We ran DFT-PBE on Ge9Si (space group I-4m2) and found that its compression modulus is 60 GPa. When CsCl-type LaZn is calculated with PET-MAD-S 1.6 (machine-learned potential), the compression modulus is 43 GPa. We ran PET-MAD-S 1.6 (machine-learned potential) on CsPbF2I (space group Pmmm) and found that its compression modulus is 26 GPa. When FeMnNi (space group P3m1, no. 156) is calculated with PET-OMat-S (machine-learned potential), the compression modulus is 123 GPa. We ran DFT (LDA) on Pb2ScTaO6 (space group P4/mmm, no. 123) and found that its compression modulus is 190 GPa. When h-ScN (space group P63/mmc) is calculated with MACE-MPA-0 (machine-learned potential), the compression modulus is 168 GPa. As measured, ScN (Fm-3m) has a bulk modulus of 221 GPa (powder, synchrotron XRD in a diamond anvil cell to 53.9 GPa). We ran EAM (force field) on Mo3Ag (space group Pm-3n, no. 223) and found that its compression modulus is 249 GPa. We ran SevenNet-0 (machine-learned potential) on Ru2PtNi (space group P3m1) and found that its compression modulus is 302 GPa. When Fe9Co5Ni2 (space group P4/mmm) is calculated with MEAM (force field), the compression modulus is 203 GPa. When CdPbSSe (space group R3m, no. 160) is calculated with PET-OMAD-S (machine-learned potential), the compression modulus is 63 GPa. We ran PET-OMAD-S (machine-learned potential) on InB2N3 (space group Cm, no. 8) and found that its compression modulus is 157 GPa. When cubic SrF2 is calculated with RPBE, the compression modulus is 56 GPa. Experiment gives it a bulk modulus of 71.4 GPa (adiabatic). When Li2SO3 (space group Cc) is calculated with MACE-MPA-0 (machine-learned potential), the compression modulus is 53 GPa. We ran PET-OMat-S (machine-learned potential) on Li2IrOsO6 (space group R3, no. 146) and found that its compression modulus is 155 GPa. When Nb2F (space group Fmmm, no. 69) is calculated with PET-MAD-S 1.6 (machine-learned potential), the compression modulus is 155 GPa. We ran PET-OMat-S (machine-learned potential) on VNiAg (space group Imm2, no. 44) and found that its compression modulus is 147 GPa. When cinnabar-type HgSe is calculated with PET-OMat-S (machine-learned potential), the compression modulus is 12 GPa. As measured, HgSe (F-43m) has a bulk modulus of 48.3 GPa. When SnZnTe2 (space group R-3m, no. 166) is calculated with MACE-MPA-0 (machine-learned potential), the compression modulus is 46 GPa. When Lu3NbO7 (space group Cmcm) is calculated with MACE-MPA-0+D3(BJ) (machine-learned potential), the compression modulus is 165 GPa. When Cd3MgS3Se (space group R3m, no. 160) is calculated with DFT-PBEsol, the compression modulus is 58 GPa. When Cu2InAlO4 (space group P-3m1, no. 164) is calculated with DFT (r2SCAN), the compression modulus is 158 GPa. When TiCoAl2 (space group Fm-3m) (on the lattice of FeCoAl2) is calculated with MACE-MPA-0 (machine-learned potential), the compression modulus is 282 GPa. When FeAg (space group P4/mmm, no. 123) is calculated with DFT-PBE, the compression modulus is 121 GPa. We ran PET-OMAD-S (machine-learned potential) on Ge3Si3N8 (space group R3) and found that its compression modulus is 223 GPa.